crystal & space group & system & method & remark & result & experiment \\
\hline
rhombohedral In$_2$NP & R3m, no. 160 & - & MACE-MPA-0 (machine-learned potential) & - & formation energy from the elements 0.04 eV/atom & - \\
cubic perovskite CaCsF$_3$ & Pm$\bar{3}$m, no. 221 & - & r2SCAN & - & static dielectric constant ε$_0$ 8.1 & - \\
tetragonal aluminum tantalum oxide (AlTaO$_4$) & I$\bar{4}$m2, no. 119 & biaxial ε$_∥$ = -3%, (001) plane & PBEsol & - & calculated energy gap 2.33 eV & - \\
tetragonal barium lead zirconium oxide (Ba$_4$PbZr$_5$O$_{15}$) & P4/mmm, no. 123 & - & PBE & doubtful & effective mass of electrons 0.58 mₑ & - \\
Sc2AlN3 & P-3m1 & +1.6% uniaxial strain along [0001], other dimensions held & GW (G0W0@PBE) & - & calculated lowest direct bandgap 2.855 eV & - \\
rhombohedral CHgOSn & R3m, no. 160 & strained +3.6% in shear between [1$\bar{1}$00] and [0001] & WC & - & minimum optical phonon frequency ω$_{min}$ at the Γ point (imaginary modes negative) 35.33 cm^-1 & - \\
α-B$_6$O & - & - & r2SCAN & - & V/N 7.3 Å^3/atom & volume = 7.37 Å³/atom (diffraction) \\
triclinic Co$_5$GeLa$_3$O$_{14}$ & P1, no. 1 & - & PBE+U & - & calculated E$_g$ sampled on the k-grid (possibly larger than the full-zone gap, set to 0 when less than 0.1 eV) 1.47 eV & - \\
monoclinic niobium molybdenum sulfide (NbMoS$_4$) & P2/m, no. 10 & - & r2SCAN+rVV10 & - & mean density of states in a window of roughly ±0.2 eV centred on E$_F$ 0.499 states/eV per atom & - \\
tetragonal W$_7$Nb intermetallic & P$\bar{4}$m2, no. 115 & - & PBEsol & - & V/N 16.1 Å^3/atom & - \\
NbInS2 & P-6m2 & - & PBEsol & without LO-TO splitting & highest-frequency Γ mode without LO–TO splitting 437 cm^-1 & - \\
trigonal titanium tantalum niobium nitride (TiTaNb$_2$N$_4$) & P3m1, no. 156 & - & PET-MAD-S 1.6 (machine-learned potential) & - & compression modulus 248 GPa & - \\
cubic W & Im$\bar{3}$m, no. 229 & - & GFN1-xTB (tight binding) & - & V/N 17.1 Å^3/atom & volume = 15.85 Å³/atom (diffraction) \\
trigonal Al$_2$Cu intermetallic & P$\bar{3}$m1, no. 164 & - & revPBE & - & minimum optical phonon frequency ω$_{min}$ at the Γ point (imaginary modes negative) 153.9 cm^-1 & - \\
rhombohedral copper zinc oxide (CuZn$_4$O$_5$) & R3m, no. 160 & - & BLYP & - & mean density of states in a window of roughly ±0.2 eV centred on E$_F$ 0.353 states/eV per atom; largest on-site spin moment 0.003 Bohr magnetons & - \\
hexagonal chromium iron cobalt phosphide (CrFeCo$_2$P$_2$) & P$\bar{6}$2m, no. 189 & - & PET-OMat-S (machine-learned potential) & - & minimum optical phonon frequency ω$_{min}$ at the Γ point (imaginary modes negative) 128.0 cm^-1 & - \\
monoclinic iron nickel arsenide (Fe$_3$NiAs$_8$) & P2/m, no. 10 & - & PBE & - & net spin moment 0.07 μB per atom & - \\
wurtzite Si$_{0.5}$Ge$_{0.5}$ & - & - & revPBE & - & calculated lowest direct bandgap 0.424 eV & - \\
rhombohedral Al$_7$As$_3$P$_4$ & R3m, no. 160 & R3m-ordered, unlike-pair fraction 14% & PBE & - & calculated energy gap 1.25 eV & - \\
Mg2Cd3SeTe4 & Cm & on the lattice of Mg2Zn3SeTe4 & vdW-DF-cx & - & directional harmonic mean hole mass ⟨1/m$_h$*⟩⁻¹ 0.298 mₑ & - \\
SrYCoO4 & Cmcm & Amm2 order with 78% unlike pairs & r2SCAN & - & net spin moment 0.00 μB per atom & - \\
ZnO & P63/mmc & - & revPBE & - & calculated energy gap 0.78 eV & ZnO (hexagonal, P63mc): band gap = 3.3 eV \\
cubic cobalt nickel silicide (CoNi$_3$Si$_8$) & Pm$\bar{3}$m, no. 221 & - & SevenNet-l3i5 (machine-learned potential) & - & V/N 13.2 Å^3/atom & - \\
ordered Sn$_{0.5}$Ge$_{0.5}$Se$_{1.25}$S$_{0.75}$ & - & freestanding sheet & PBEsol & - & calculated lowest direct bandgap 0.407 eV & - \\
GaBiO4 & P3121 & +1.5% biaxial strain in the (0001) plane & PBE & - & relative change in the (0001) interplanar spacing -0.695 % & - \\
α-quartz O$_2$Si & P3$_2$21, no. 154 & - & PBEsol & - & V/N 12.8 Å^3/atom & volume = 12.56 Å³/atom (diffraction) \\
tetragonal barium palladium nickel arsenide (BaPdNiAs$_2$) & I$\bar{4}$m2, no. 119 & under biaxial strain of +1% in the (110) plane, other dimensions fixed & PBEsol & - & mean NN distance 2.644 angstrom; shortest As–neighbor distance in the first coordination shell 2.443 angstrom; maximum distance from As to its first-shell neighbors 2.443 angstrom & - \\
GeSi2 & Imma & at 4.5 GPa & LDA & doubtful: the gap is so narrow that the bands may be inverted & directional harmonic mean hole mass ⟨1/m$_h$*⟩⁻¹ 0.190 mₑ & - \\
tetragonal yttrium scandium aluminum oxide (Y$_2$ScAlO$_6$) & P4/mmm, no. 123 & at the lattice parameters of La$_2$ScAlO$_6$ & PBE & - & directional harmonic mean hole mass ⟨1/m$_h$*⟩⁻¹ 1.079 mₑ & - \\
CsCl-type InPd & - & - & r2SCAN & doubtful: it includes the strain energy of another functional's geometry & formation energy from the elements -0.57 eV/atom & formation enthalpy = -122.8 kJ/mol (powder, 320 K, liquid-tin solution calorimetry) \\
orthorhombic ordered PbZr$_{0.5}$Ti$_{0.5}$O$_3$ & Pmm2, no. 25 & biaxial ε$_∥$ = -1%, (001) plane & LDA+U & doubtful & directional harmonic mean hole mass ⟨1/m$_h$*⟩⁻¹ 0.526 mₑ & - \\
trigonal C$_2$SiZr & P3m1, no. 156 & P3m1-ordered, unlike-pair fraction 12% & rSCAN & doubtful: it includes the strain energy of another functional's geometry & E − E(P63mc ordering) -64.52 meV atom⁻¹ & - \\